DFT results

crystal  symmetry  method  atomic volume [Å³ per atom]  measured
molybdenum phosphide  P6_3/mmc, hexagonal  SevenNet-0 (machine-learned potential)  15  MoP (P-6m2): volume = 14.35 Å³/atom (diffraction)